Computed values

## Co2NiSi6 in P-3m1, +1.2% biaxial strain in the (11-20) plane
MACE-MPA-0 (machine-learned potential) results
volume: 13 Å³/atom

## CdCs2S2O6 in R-3m, at 3 GPa
PBEsol results
volume: 16 Å³/atom

## Fe19Sm2Lu3B6 in P6/mmm
PBE results
volume: 13 Å³/atom

## gudmundite (FeSbS)
PET-OMAD-S (machine-learned potential) results
volume: 16 Å³/atom
experiment: volume = 16.59 Å³/atom (diffraction)

## Ta2O5 in Pmm2
PBE results
volume: 13 Å³/atom
experiment: Ta2O5 (Pmmm): volume = 12.73 Å³/atom (diffraction)

## Cd2Ta2O7 in Fd-3m
MACE-MPA-0 (machine-learned potential) results
volume: 13 Å³/atom
experiment: volume = 12.71 Å³/atom (diffraction)

## AsTe in Fm-3m, +1% biaxial strain in the (001) plane
revTPSS results
volume: 26 Å³/atom

## GeSi7 in P-43m
GFN1-xTB (tight binding) results
volume: 22 Å³/atom

## Al3In2Sc3N8 in Cm, (010) plane strained biaxially by +2.25%
PET-OMat-S (machine-learned potential) results
volume: 11 Å³/atom

## Ge5Si3 in R3m, +3% biaxial strain in the (0001) plane
Tersoff (force field) results
volume: 23 Å³/atom

## TiSi in Cmmm
PET-MAD-S 1.6 (machine-learned potential) results
volume: 15 Å³/atom

## beta-PbO2 in P42/mnm
LDA results
volume: 14 Å³/atom
experiment: volume = 13.88 Å³/atom (diffraction)

## AlScN2 in P4/mmm
r²SCAN results
volume: 10 Å³/atom

## B1 MgSe
r²SCAN results
volume: 20 Å³/atom

## InSb
CHGNet 0.3.0 (machine-learned potential) results
volume: 37 Å³/atom
experiment: volume = 33.98 Å³/atom (diffraction)

## SnCuAg2 in Pmm2, (001) plane strained biaxially by -1%
MACE-MPA-0 (machine-learned potential) results
volume: 18 Å³/atom

## Hg3S2Se in P3m1
PBEsol results
volume: 27 Å³/atom

## GeSi2C2Sn in Imm2, (010) plane strained biaxially by +1.5%
PET-OMat-S (machine-learned potential) results
volume: 16 Å³/atom

## BiTeBr in P63mc
PET-MAD-S 1.6+D3(BJ) (machine-learned potential) results
volume: 35 Å³/atom

## NiPdGe2 in Pmn21, +1.2% uniaxial deformation along [010]
PBEsol results
volume: 15 Å³/atom

## AlGaW4C2 in P-6m2, -0.5% uniaxial deformation along [0001]
CHGNet 0.3.0 (machine-learned potential) results
volume: 13 Å³/atom

## B3 BeS, -0.75% uniaxial deformation along [001]
r²SCAN results
volume: 14 Å³/atom

## wurtzite CuI in P63mc
PBEsol results
volume: 27 Å³/atom
experiment: volume = 28.51 Å³/atom (diffraction)

## NiAg in P63/mmc
LDA results
volume: 13 Å³/atom